DFT results

[PBE] rock salt magnesium monosulfide (Fm3̄m, #225) (remark: without LO-TO splitting): top zone-centre optical mode = 226 cm-1 [lab value: highest zone-centre phonon = 240 cm⁻¹ (infrared spectroscopy)]
[r²SCAN] tetragonal sodium metaantimonate (P4/mbm, #127): effective mass of electrons = 0.35 mₑ
[LAK] trigonal CoPdCu (P3̄m1, #164), biaxial ε∥ = +1.5%, (0001) plane: net magnetic moment μ = 0.72 μ_B/atom
[PBE+U] Eu2Cu6P5 (I4/mmm): net magnetic moment μ = 1.07 μ_B/atom
[r²SCAN+D3(BJ)] Sb2O3 (Fd-3m), +0.5% biaxial strain in the (001) plane: computed band-gap energy = 3.42 eV [lab value: unstrained Sb2O3 (Fd-3m): optical gap = 4.0 eV (roughly, for indirect transitions, at an unstated temperature, by optical measurements)]
[PET-OMat-S (machine-learned potential)] rhombohedral Al₂PSb (R3m, #160), under an applied pressure of 6 GPa: softest optical mode frequency at q = 0 (negative if unstable) = 53.57 cm-1
[r²SCAN] monoclinic AsSb₃ (Cm, #8), ε_biax = +1% in the (100) plane, all other strains zero (remark: doubtful): N(E) within ~0.2 eV of EF = 0.033 states/eV per atom
[PBE] orthorhombic In₃GaAs₄ (Amm2, #38), under an applied pressure of 6 GPa: cell length a = 4.162 angstrom, cell length b = 8.344 angstrom, unit-cell parameter c = 11.80 angstrom, D_calc = 5.787 g/cm3, average nearest-neighbor distance ⟨dNN⟩ = 2.510 angstrom
[PBE] rhombohedral Li₂TaNbO₆ (R3, #146), under an applied pressure of 2 GPa: cell volume per atom = 10.7 Å3/atom
[MS2] HfTi2SnO8 (Imm2) (remark: doubtful: it includes the strain energy of another functional's geometry): formation energy = -2.85 eV atom⁻¹
[PBE] monoclinic Au₃Cu₃Sn₂ (Pm, #6): cell volume per atom = 17.5 Å3/atom
[PBE] trigonal CdZn₂SeTe₂ (P3m1, #156): incompressibility = 42 GPa